Calculated properties

ordered Hf0.6Zr0.4S2 (C2/m)
functional: PBE+D3(BJ)
average volume per atom: 21.6 Å^3/atom

Ti2WSi6 (C222)
functional: PET-MAD-S 1.6 (machine-learned potential)
average volume per atom: 13.6 Å^3/atom

Pt3ZnS4O2 (Amm2)
functional: DFT (PBE)
average volume per atom: 16.1 Å^3/atom

L12-ordered Au3Cu
functional: DFT (r2SCAN)
average volume per atom: 16.2 Å^3/atom
experimental value: volume = 15.58 Å³/atom (diffraction)